With SCAN+rVV10, we obtain for alpha-SnS [Pnma, #62] (-3% biaxial strain in the (001) plane) a V/N of 24 Å³ per atom. When unstrained SnS (Pnma) is measured, the volume is 24.31 Å³/atom (diffraction).
With PBEsol, we obtain for Sr3Sc2Cu2O5S2 [I4/mmm] a V/N of 15 Å³ per atom. Experiment gives Sr3Sc2Cu2O5S2 (I4/mmm) a volume of 15.42 Å³/atom (diffraction).
With HISS, we obtain for PrYO2 [R-3m, #166] a V/N of 20 Å³ per atom.
With PBEsol, we obtain for LuInSe2 [Amm2, #38] a V/N of 23 Å³ per atom.
Calculations on Cs4SSe [P4/mmm, #123] with r²SCAN yield a V/N of 48 Å³ per atom.
With PBEsol, we obtain for PNS [I2_12_12_1, #24] a V/N of 17 Å³ per atom.
With r²SCAN+rVV10, we obtain for Pb3Sn3SeS5 [Cm, #8] a V/N of 27 Å³ per atom.
With vdW-DF3-opt1, we obtain for MgHf3As4 [Pm-3m, #221] a V/N of 20 Å³ per atom.
Calculations on InGa3N3Sb [Pm] with PBEsol yield a V/N of 17 Å³ per atom.
With r²SCAN, we obtain for Hf2VAu [P4/mmm, #123] a V/N of 18 Å³ per atom.
With r²SCAN, we obtain for In2AlPSb2 [Cm, #8] (at 4 GPa) a V/N of 28 Å³ per atom.
With PBEsol, we obtain for Cu2ScAlS4 [I-42m, #121] a V/N of 19 Å³ per atom.
Calculations on NiCu2Zn [Fm-3m] with HISS yield a V/N of 12 Å³ per atom. In the lab, NiCu2Zn (P4/mmm) shows a volume of 12.01 Å³/atom (diffraction).
Calculations on TiIn [Pmma] with PBEsol yield a V/N of 19 Å³ per atom.
Calculations on Ag2CdSiSSe3 [Cm, #8] (-1% biaxial strain in the (001) plane) with PBEsol yield a V/N of 24 Å³ per atom.
Calculations on Au2In5Sn3 [P1, #1] with HSE06 yield a V/N of 25 Å³ per atom.